We ran r²SCAN+U on orthorhombic TiCaO$_3$ and found that its volume is 11.2 Å³/atom. As measured, it has a volume of 11.17 Å³/atom (diffraction).
When HeTa$_{54}$ in P$\bar{4}$m2, No. 115 (nonmagnetic calculation) is calculated with r2SCAN, the volume is 17.8 Å³/atom.
When SnCdCuAgSe$_4$ in I$\bar{4}$, No. 82 is calculated with r2SCAN, the volume is 26.2 Å³/atom.
When rock salt ScSe is calculated with r2SCAN, the volume is 20.4 Å³/atom. When it is measured, the volume is 20.09 Å³/atom (diffraction).
We ran r²SCAN+rVV10 on Zn$_2$Ni$_6$Y$_3$ in Im$\bar{3}$m, No. 229 and found that its volume is 15.5 Å³/atom.
When MnHfSi$_2$ in Pbam, No. 55 (nonmagnetic calculation) is calculated with r2SCAN, the volume is 14.0 Å³/atom.
We ran r²SCAN+rVV10 on Sc$_3$BiTe$_2$ in Immm, No. 71 and found that its volume is 25.7 Å³/atom.
We ran r2SCAN on delafossite YCuO2 in R-3m and found that its volume is 15.3 Å³/atom.
When Ag$_2$GeO$_3$ in P2$_1$2$_1$2$_1$, No. 19 is calculated with HSE06, the volume is 14.7 Å³/atom.
When Al$_7$Co$_2$Fe$_2$ in C2/m, No. 12 is calculated with r2SCAN, the volume is 13.2 Å³/atom.
We ran r²SCANh on Bi15Sc16GaO48 in R3 and found that its volume is 13.4 Å³/atom.
We ran r2SCAN on La$_2$O in P$\bar{3}$m1, No. 164 and found that its volume is 25.4 Å³/atom.